Computed values

Formula; Space group; System; lab value; Functional; Calculated band gap E_g [eV]
AgGa₁₅O₁₆F₁₆; P2, No. 3; -; -; HSE06 hybrid DFT; 2.3
Mg₇Co₂O₉; Cmmm, No. 65; -; -; HSE06 hybrid DFT; 4.4
NaAgF₂; R-3m, No. 166; -; -; HSE06 hybrid DFT; 3.4
GeSe (germanium selenide); Cmcm, No. 63; -; GeSe (Pnma): band gap = 1.0 eV (single crystal, optical absorption); HSE06 hybrid DFT; 0.0
Hf₁₄Os₂₀CuGa₁₁; I-4, No. 82; NSP calculation; -; r2SCAN meta-GGA; 0.1
LiMgCd2ZnAlS6; P1; -; -; r2SCAN+rVV10; 2.8
HgTiO₃ (mercury titanate); P2₁/c, No. 14; -; -; HSE06 hybrid DFT; 4.0
CsTaF₆ (cesium hexafluorotantalate); R-3, No. 148; -; -; HSE06 hybrid DFT; 8.7
Ca₈Ga₁₅AlO₃₂; Pm, No. 6; -; -; HSE06 hybrid DFT; 5.2
CsYSc₄Zr₂N₈; P2₁/m, No. 11; -; -; r2SCAN meta-GGA; 0.8
K₆Li₅TlBa₅Zn₆GeF₃₆; Cm, No. 8; -; -; HSE06 hybrid DFT; 5.2
MgZnSiO₄; Imma, No. 74; -; -; HSE06 hybrid DFT; 4.7